Simulation summary

r2SCAN predicts that HfTaMoC3 (P-3m1) (P-3m1 order with 0% unlike pairs) has a density of electronic states g(E) within roughly 0.4 eV on either side of the Fermi level of 0.336 states/eV per atom and a relative energy E_rel (reference: P3m1 ordering) of 16.13 meV per atom.
r2SCAN+rVV10 predicts that Sn2SSeTe2 (Cm) has a density of electronic states g(E) within roughly 0.4 eV on either side of the Fermi level of 0.379 states/eV per atom.
LAK gives CoCdO3 (P4/mmm) (initial space group P4/mmm) a density of electronic states g(E) within roughly 0.4 eV on either side of the Fermi level of 0.420 states/eV per atom, a spin polarization around the Fermi energy of -61.94 % and a largest atomic spin magnetic moment of 2.049 μB.
optB88-vdW predicts that Co2Ni3Si10 (I4/mmm) (-1.5% biaxial strain in the (001) plane) has a density of electronic states g(E) within roughly 0.4 eV on either side of the Fermi level of 0.213 states/eV per atom.
PBEsol predicts that Li5In3O4 (C2/m) (at 5 GPa) has a density of electronic states g(E) within roughly 0.4 eV on either side of the Fermi level of 0.121 states/eV per atom.
TPSS predicts that L10 GaMn (P4/mmm) (FM spin arrangement) has a density of electronic states g(E) within roughly 0.4 eV on either side of the Fermi level of 0.480 states/eV per atom, a spin polarization around the Fermi energy of -29.74 % and a largest atomic spin magnetic moment of 2.508 μB.
WC gives MnFe2CoNi8 (P4mm) a density of electronic states g(E) within roughly 0.4 eV on either side of the Fermi level of 0.840 states/eV per atom, a spin polarization around the Fermi energy of -39.67 % and a largest atomic spin magnetic moment of 3.212 μB.
PBE predicts that Hg3InO2 (Pmma) has a density of electronic states g(E) within roughly 0.4 eV on either side of the Fermi level of 0.282 states/eV per atom.
LDA predicts that RhMnSb6 (C2/m) has a density of electronic states g(E) within roughly 0.4 eV on either side of the Fermi level of 0.476 states/eV per atom, a spin polarization around the Fermi energy of -73.43 % and a largest atomic spin magnetic moment of 2.001 μB.
LDA predicts that Cr3W2Ta3N4 (P4mm) (at 6 GPa) has a density of electronic states g(E) within roughly 0.4 eV on either side of the Fermi level of 0.380 states/eV per atom.
PBEsol gives RuZrSr2O6 (I4/m) a density of electronic states g(E) within roughly 0.4 eV on either side of the Fermi level of 0.298 states/eV per atom, a spin polarization around the Fermi energy of -57.86 % and a largest atomic spin magnetic moment of 1.372 μB.
LDA predicts that orthorhombic Cu2GeSe3 (Imm2) has a density of electronic states g(E) within roughly 0.4 eV on either side of the Fermi level of 0.192 states/eV per atom.
r2SCAN gives W2NbCN2 (P3m1) (at 4 GPa) a density of electronic states g(E) within roughly 0.4 eV on either side of the Fermi level of 0.496 states/eV per atom.
rSCAN gives Ti5HfSi6 (Pmmm) a density of electronic states g(E) within roughly 0.4 eV on either side of the Fermi level of 0.542 states/eV per atom.
PBE gives Ni7Co2Fe3 (Pmmm) a density of electronic states g(E) within roughly 0.4 eV on either side of the Fermi level of 0.815 states/eV per atom, a spin polarization around the Fermi energy of -55.41 % and a largest atomic spin magnetic moment of 2.799 μB.
LDA gives In2PI (P3m1) (-0.8% (0001) biaxial strain) a density of electronic states g(E) within roughly 0.4 eV on either side of the Fermi level of 0.204 states/eV per atom.
PBEsol gives Fe7Co4Ni3 (P4mm) a density of electronic states g(E) within roughly 0.4 eV on either side of the Fermi level of 1.059 states/eV per atom, a spin polarization around the Fermi energy of -68.08 % and a largest atomic spin magnetic moment of 2.705 μB.
MS2 gives NbMoGa10 (R-3) a density of electronic states g(E) within roughly 0.4 eV on either side of the Fermi level of 0.239 states/eV per atom.
WC gives NbSi5C6 (P3m1) a density of electronic states g(E) within roughly 0.4 eV on either side of the Fermi level of 0.175 states/eV per atom.
PBE predicts that Zn4CuMgO6 (P3m1) (+3% biaxial strain in (0001), no Poisson relaxation) (remark: doubtful: the average over energy may be far from the value at the Fermi level itself, and can even change the other way) has a density of electronic states g(E) within roughly 0.4 eV on either side of the Fermi level of 0.253 states/eV per atom.
When unstrained Mn6ScGe6 (P6/mmm) is measured, the ordered moment is 2.12 μB (for Mn, 1.5 K, neutron powder diffraction). PBE predicts that Mn6ScGe6 (P6/mmm) (ε_[1-100] = +2%, uniaxial) has a density of electronic states g(E) within roughly 0.4 eV on either side of the Fermi level of 0.532 states/eV per atom, a spin polarization around the Fermi energy of 4.03 %, a largest atomic spin magnetic moment of 2.064 μB, a total energy per atom referenced to zero strain of 4.214 meV per atom and an applied uniaxial stress (σ > 0 for tension) of 4.669 GPa.
r2SCAN gives ZnCuO2 (P3m1) (same cell size and shape as CdZnO2) (remark: doubtful: a control may not isolate what it is meant to, or may not be quite as described) a density of electronic states g(E) within roughly 0.4 eV on either side of the Fermi level of 0.303 states/eV per atom, a spin polarization around the Fermi energy of -53.09 % and a largest atomic spin magnetic moment of 0.745 μB.
r2SCAN+rVV10 gives GaAlNAs (P1) a density of electronic states g(E) within roughly 0.4 eV on either side of the Fermi level of 0.104 states/eV per atom.
WC predicts that Zn5CuO6 (P3m1) (remark: doubtful) has a density of electronic states g(E) within roughly 0.4 eV on either side of the Fermi level of 0.250 states/eV per atom.